DFT results

As measured, AgIn2 (I4/mcm) has a volume of 22.17 Å³/atom (diffraction). phi-AgIn2 (I4/mcm) was studied in DFT (r2SCAN), where its cell volume per atom equals 22 Å³ per atom. Within PET-MAD-S 1.6 (machine-learned potential), CdAs$_2$ (I4$_1$22) (at 1.5 GPa) is found to have a cell volume per atom of 25 Å³ per atom. Experiment gives unstrained BAs (F-43m) a volume of 13.63 Å³/atom (diffraction). Within AM05, cubic BAs (F-43m) (+2.4% biaxial strain in the (110) plane) is found to have a cell volume per atom of 14 Å³ per atom. As measured, C (Fd-3m) at ambient pressure has a volume of 5.67 Å³/atom (diffraction). C (R$\bar{3}$m) (at 2 GPa) was studied in optB88-vdW, where its cell volume per atom equals 9 Å³ per atom. When W (Im-3m) is measured, the volume is 15.85 Å³/atom (diffraction). bcc W was studied in DFT (LDA), where its cell volume per atom equals 15 Å³ per atom. Li$_7$Mg (P$\bar{6}$m2) was studied in DFT-PBE, where its cell volume per atom equals 20 Å³ per atom. When CaTiO3 (Pnma) is measured, the volume is 11.17 Å³/atom (diffraction). Within DFT-PBEsol, CaTiO3 (R-3) is found to have a cell volume per atom of 12 Å³ per atom. Experimentally, CdMgC2O6 (R-3) has a volume of 10.30 Å³/atom (diffraction). cadmium dolomite (CdMgC$_2$O$_6$) was studied in DFT-PBEsol, where its cell volume per atom equals 10 Å³ per atom. Within rev-vdW-DF2, zinc-blende GaSb (F-43m) is found to have a cell volume per atom of 30 Å³ per atom. Hf$_2$MoNbN$_4$ (I$\bar{4}$m2) was studied in DFT-PBEsol, where its cell volume per atom equals 11 Å³ per atom. WVC2 (P-3m1) was studied in LDA+SOC, where its cell volume per atom equals 10 Å³ per atom. As measured, PbF2 (Fm-3m) has a volume of 17.46 Å³/atom (diffraction). β-PbF$_2$ was studied in DFT-PBE, where its cell volume per atom equals 18 Å³ per atom.